betaII-Li3O4V, under biaxial strain of -0.75% in the (001) plane
functional: PBEsol
strain energy: 0.646 meV per atom
mean in-plane stress σ∥ (positive = tensile): -0.994 GPa

Co3Al5 (Pm), +2% biaxial strain in the (001) plane, other dimensions held
functional: PBEsol
average nearest-neighbor distance: 2.434 Å
shortest Al–neighbor distance in the first coordination shell: 2.369 Å
longest center-to-vertex distance in the Al coordination polyhedron: 2.897 Å

monoclinic Hf2O8TiZr (P2)
functional: PET-MAD-S 1.6 (machine-learned potential)
volume: 13 Å³/atom

trigonal PbSSeZn (P3m1), pressurized to 6 GPa
functional: HSE06@PBE
calculated electronic band gap: 1.0 eV

orthorhombic Ba2O6SnTi (Amm2), under uniaxial strain of +0.8% in the [100] direction
functional: PBEsol
remark: doubtful
hole effective mass mh* harmonically averaged over directions: 1.115 mₑ

Pb2SSe, ultrathin sheet, +2% in-plane biaxial strain
functional: r2SCAN
CBM depth below vacuum: 2.9 eV

CdZn2O3 (P3m1)
functional: PBEsol
volume: 13 Å³/atom

dhcp Al (P63/mmc), +3% biaxial strain in the (0001) plane
functional: CHGNet 0.3.0 (machine-learned potential)
lowest zone-centre optic mode frequency (negative when imaginary): 47.68 1/cm

orthorhombic Nb2P3Ta (Fdd2)
functional: r2SCAN
volume: 16 Å³/atom

tetragonal CrO6W (P4212)
functional: PBEsol
calculated electronic band gap: 0.0 eV

Al2BN3, sheet, -1% biaxial strain in its plane
functional: PBEsol
remark: without LO-TO splitting
maximum zone-center phonon frequency (no LO-TO splitting): 1202 1/cm

rhombohedral C6GeSi3 (R3m), pressurized to 1 GPa
functional: rev-vdW-DF2
calculated electronic band gap: 0.0 eV

cubic O7Ta2Zn2 (Fd-3m)
functional: MACE-MPA-0+D3(BJ) (machine-learned potential)
lowest zone-centre optic mode frequency (negative when imaginary): -121.3 1/cm

trigonal Cd2F6Zn (P-3m1)
functional: rSCAN
enthalpy of formation: -2.5 eV/atom

Ge2SSe, sheet
functional: PBEsol
CBM depth below vacuum: 3.4 eV

hexagonal MoS4W (P-6m2)
functional: HSE06@PBE
calculated electronic band gap: 1.4 eV
lab value: MoS4W (alloy, P63/mmc): band gap = 1.4 eV (photoluminescence at ambient conditions)